Calculated properties

At the DFT (LDA) level, trigonal AlInBSb₃ in P3m1 (remark: without LO-TO splitting) shows a highest zone-center phonon frequency of 536 cm-1.
At the EAM (force field) level, TaW2Mo5 in I4/mmm (remark: without LO-TO splitting) shows a highest zone-center phonon frequency of 259 cm-1.
At the vdW-DF-C09 level, tetragonal Mg₂CaH₆ in P4/mmm (remark: without LO-TO splitting) shows a highest zone-center phonon frequency of 1698 cm-1.
At the DFT-HSE06 level, tetragonal InMgCa in P4/nmm (at 4 GPa) (remark: without LO-TO splitting) shows a highest zone-center phonon frequency of 263 cm-1.
At the DFT-PBEsol level, orthorhombic Ag₃PSe₄ in Pmn2₁ (remark: without LO-TO splitting) shows a highest zone-center phonon frequency of 406 cm-1.
At the DFT-r2SCAN level, tetragonal WO₃ in P4/nmm (+4.5% shear strain between [001] and [110]) (remark: without LO-TO splitting) shows a highest zone-center phonon frequency of 1055 cm-1.
According to DFT-PBEsol, BaZnOS in P3m1 (remark: without LO-TO splitting) has a highest zone-center phonon frequency of 530 cm-1.
At the r2SCAN+D3(BJ) level, In3GaTe2SeS in Cm (+6.75% shear strain between [001] and [010]) (remark: without LO-TO splitting) shows a highest zone-center phonon frequency of 287 cm-1.
At the DFT-PBEsol level, LaPdGa in P-6m2 (remark: without LO-TO splitting) shows a highest zone-center phonon frequency of 190 cm-1.
According to DFT-PBEsol, Ga4AlP4As in Imm2 (remark: without LO-TO splitting) has a highest zone-center phonon frequency of 447 cm-1.
According to DFT-r2SCAN, tetragonal VAgBaRbSe₄ in I4̄ (remark: without LO-TO splitting) has a highest zone-center phonon frequency of 321 cm-1.
At the DFT-r2SCAN level, rhombohedral Mg₂CdS₂Se in R3m (remark: without LO-TO splitting) shows a highest zone-center phonon frequency of 343 cm-1.
At the DFT-r2SCAN level, scheelite ZrGeO₄ (+1.5% biaxial strain in the (001) plane) (remark: without LO-TO splitting) shows a highest zone-center phonon frequency of 771 cm-1. In experiments on unstrained ZrGeO4 (I41/a), the highest zone-centre phonon is 802 cm⁻¹ (powder, Raman spectroscopy).
At the optB88-vdW level, rhombohedral TiNBr in R3̄m (-1% uniaxial strain along [11-20]) (remark: without LO-TO splitting) shows a highest zone-center phonon frequency of 612 cm-1.
According to DFT-HSE06, tetragonal ZnSiN₂ in I4̄2d (+3% biaxial strain in the (110) plane) (remark: without LO-TO splitting) has a highest zone-center phonon frequency of 865 cm-1.
According to PET-MAD-S 1.6 (machine-learned potential), stannite InZn₂CuS₄ in I4̄2m (+0.8% uniaxial strain along [110]) (remark: without LO-TO splitting) has a highest zone-center phonon frequency of 326 cm-1.